{"compound": "rhombohedral InGa3P4", "space_group": "R3m", "method": "PBE", "ΔEf [eV/atom]": -0.35}
{"compound": "monoclinic Cu6Al5", "space_group": "C2/c", "system": "+1% equibiaxial strain in (001)", "method": "EAM (force field)", "strain energy [meV/atom]": 1.526, "mean in-plane stress (negative in compression) [GPa]": 1.577}
{"compound": "monoclinic Li3Cu2SbO6", "space_group": "C2/m", "method": "LDA", "ΔEf [eV/atom]": -1.67}
{"compound": "Zn3HgS4", "space_group": "P3m1", "method": "PBEsol", "volume [Å^3/atom]": 20.7}
{"compound": "Nb2GeO2", "system": "sheet", "method": "PBEsol", "work function Φ [eV]": 5.26}
{"compound": "Hg5ZnSSe5", "space_group": "Pm", "method": "PET-OMat-S (machine-learned potential)", "ΔEf [eV/atom]": -0.26}
{"compound": "cubic TbYNi4", "space_group": "F-43m", "method": "PET-OMat-S (machine-learned potential)", "volume [Å^3/atom]": 15.3}
{"compound": "B2 CuTi", "space_group": "Pm-3m", "method": "PBEsol", "ρ [g/cm3]": 6.613, "⟨dNN⟩ [angstrom]": 2.629, "lattice parameter along the a axis [angstrom]": 3.036, "Ti-site bond length averaged over the 8 nearest neighbours [angstrom]": 2.629, "lab value": "CuTi (amorphous): density 6.25 g/cm³"}
{"compound": "tetragonal Cd2SeS", "space_group": "P-4m2", "method": "PBE", "remark": "without LO-TO splitting", "maximum zone-center phonon frequency (no LO-TO splitting) [cm⁻¹]": 237}
{"compound": "tetragonal NaAgO", "space_group": "I4/mmm", "system": "I4/mmm starting geometry", "method": "MACE-MPA-0 (machine-learned potential)", "volume [Å^3/atom]": 18.3, "lab value": "volume 17.43 Å³/atom (diffraction)"}
{"compound": "tetragonal YSc2N3", "space_group": "I4/mmm", "system": "(001) plane strained biaxially by +2.4%, remaining dimensions unchanged", "method": "BLYP", "strain energy [meV/atom]": 16.71, "mean in-plane stress (negative in compression) [GPa]": 8.328}
{"compound": "Zn3InAlO6", "space_group": "R3m", "system": "-3% biaxial strain in the (0001) plane", "method": "PBEsol", "harmonic mean of the directional hole effective masses [m₀]": 1.165, "strain energy [meV/atom]": 19.16, "mean in-plane stress (negative in compression) [GPa]": -9.061}